Calculated properties

HSE gives SnGe2O6 in P-31m a theoretical least direct gap of 3.57 eV, a density of 6.60 g/cm³ and an energy above competing phases of 22 meV/atom. r²SCAN+rVV10 predicts that Tl4V2O7 in R-3m has a density of 5.98 g/cm³, an energy above competing phases of 86 meV/atom and a cohesive energy of 4.82 eV/atom. Experimentally, Tl4V2O7 (phase not stated) has a density of 8.21 g/cm³ (292 K). r²SCAN predicts that ScMoB4 in Immm has a density of 5.59 g/cm³, an energy above competing phases of 35 meV/atom, a cohesive energy of 6.48 eV/atom and a states at Fermi level of 0.31 per eV per atom. r²SCAN+rVV10 predicts that CsNa2Sb in Pmmn has a volume of 38 Å³/atom. r²SCAN gives γ′-V2O5 in Pnma a volume of 14 Å³/atom. Experimentally, V2O5 (Pmmn) has a volume of 12.65 Å³/atom (diffraction). HSE predicts that rhombohedral antimony telluride has a theoretical band gap of 0.3 eV. Experimentally, it has a band gap of 0.28 eV. r²SCAN, of the electrons alone, at long wavelengths gives rhombohedral lanthanum tungsten nitride a refractive index of 3.390 and a birefringence of 0.414. HSE gives AgTiO(AsO4) in P2_1/c a theoretical band gap of 3.5 eV. G0W0 with spin-orbit coupling predicts that CsSnI2Cl in Pmc2_1 has a theoretical band gap of 1.8 eV. HSE predicts that cubic zirconium vanadate in Pa-3 has a static permittivity of 18. In experiments on ZrV2O7 (Pa-3), the static permittivity is 15.8 (ceramic, 298 K, above 10 MHz, ionic relaxation and grain-boundary polarisation frozen out, some porosity). r²SCAN predicts that Ti3Ta2Sb in P-3m1 has an energy of formation of -0.2 eV/atom. r²SCAN gives defect chalcopyrite CdIn2Te4 in I-4 an energy of formation of -0.5 eV/atom.